Calculated properties

MnP-type NiSi was studied in DFT-r2SCAN, where its V/N equals 12 Å³ per atom. In experiments on NiSi (Pnma), the volume is 12.09 Å³/atom (diffraction).
tetragonal Ra₂ZrO₄ (I4/mmm, #139) was studied in DFT-HSE06, where its lattice constant a equals 4.227 Å, its c-axis lattice parameter equals 13.88 Å, its mass per unit volume equals 8.135 g/cm³, its mean nearest-neighbour distance equals 2.304 Å and its minimum interatomic distance equals 2.105 Å.
Within DFT-r2SCAN, N-site C (CN) in rhombohedral Mo₃N₂ (R3̄m, #166) (1 of 14 replaced) is found to have a substitution energy E_sub of 0.9 eV.
TiSnPtSe6 (P312) was studied in r²SCAN+rVV10, where its lattice constant a equals 6.396 Å, its c-axis lattice parameter equals 6.153 Å, its mass per unit volume equals 6.365 g/cm³, its mean nearest-neighbour distance equals 2.550 Å and its mean interlayer d-spacing equals 6.153 Å.
A neutral Te vacancy (next to 3 Ta) in ZrTaS2Te2 (P3m1) (24-atom cell, from the pure elements) was studied in r²SCAN+D3(BJ), where its energy of formation equals 1.7 eV.
Within r²SCAN+SOC, the (101) surface of MgTaN2 (I41/amd) (11.5 Å film) is found to have an E_surf of 2.5 J/m².
N-site F (FN) (site 2 of 6) in trigonal HfZrTi₄N₆ (P3m1, #156) (1 of 24 replaced) was studied in DFT-HSE06, where its D(E) averaged from about 0.4 eV below to about 0.4 eV above EF equals 0.314 states/eV per atom.
Within PBE0, Mn-site Ti (TiMn) in tetragonal Rb₂MnF₅ (P4/mmm, #123) (1 of 4 replaced) is found to have a calculated ε(lowest unoccupied) − ε(highest occupied) of 2.821 eV, a total spin magnetic moment of the cell of 5 Bohr magnetons and a largest atomic spin magnetic moment of 4.378 Bohr magnetons.